Simulation summary

Q: What does PBE+D3(BJ) give for trigonal ordered Ti₀.₅Zr₀.₅S₂ (P3m1, no. 156)?
A: The cell volume per atom is 20.4 Å3/atom.

In experiments on FeSe2 (Pnnm), the volume is 16.51 Å³/atom (148 K, diffraction).
Task: estimate the MACE-MPA-0 (machine-learned potential) result for cubic FeSe₂ (Pa-3, no. 205).
Answer: cell volume per atom 15.9 Å3/atom

Task: estimate the r2SCAN+D3(BJ) result for Al4PAs3 (Pmm2).
Answer: cell volume per atom 22.0 Å3/atom

As measured, NiAl (Pm-3m) has a volume of 11.96 Å³/atom (diffraction).
Task: estimate the DFT (PBEsol) result for B2 NiAl.
Answer: cell volume per atom 11.7 Å3/atom